Simulation summary

At the SCAN level, Fe1 In1 Rh2 (P4/mmm) (under 9 GPa) shows a magnetization M of 1.14 Bohr magnetons per atom.
At the PBEsol+SOC level, Ca1 Fe4 Mg1 O6 (C2/m) shows a magnetization M of 1.33 Bohr magnetons per atom.
At the HISS level, Hf1 S3 Se5 V3 (P3m1) (lattice fixed to that of HfSn3S3Se5) shows a magnetization M of 0.26 Bohr magnetons per atom.
At the DFT-PBEsol level, Ti2FeIr2PdAl2 (P-4m2) (-2% biaxial strain in the (001) plane) shows a magnetization M of 0.05 Bohr magnetons per atom.
At the DFT-PBEsol level, Co2 Ga1 Sc3 (P4/mmm) (uniaxially strained by -2.4% along [001]) shows a magnetization M of 0.12 Bohr magnetons per atom.
According to r2SCAN+rVV10, Co2 Mo1 (Immm) (ε_biax = +3% in the (001) plane, all other strains zero) has a magnetization M of 0.87 Bohr magnetons per atom.
According to DFT-r2SCAN, Au1 Cr1 S2 (R-3m) (biaxial ε∥ = +1%, (10-10) plane) has a magnetization M of 0.00 Bohr magnetons per atom.
At the OFR2 level, Ga1 Ge1 Mn1 (Fmmm) (remark: doubtful: the result may owe much to the strain of another method's geometry) shows a magnetization M of 0.77 Bohr magnetons per atom. When Ga1 Ge1 Mn1 (P4/nmm) is measured, the saturation moment per atom is 0.5533 μB (4.2 K, saturation magnetization).
At the PBEsol+SOC level, H1 Ni1 Rb1 (Cmcm) shows a magnetization M of 0.03 Bohr magnetons per atom.
At the PBEsol+SOC level, ruthenium sesquisilicide (Ru2Si3) (I4/mmm) shows a magnetization M of 0.13 Bohr magnetons per atom.
At the revTPSS level, C15 TaCo2 (Fd-3m) shows a magnetization M of 0.22 Bohr magnetons per atom.
According to optB86b-vdW, B1 C1 Co2 In2 Ni4 (I4/mmm) (lattice fixed to that of Ir2Ni4In2BC) has a magnetization M of 0.18 Bohr magnetons per atom.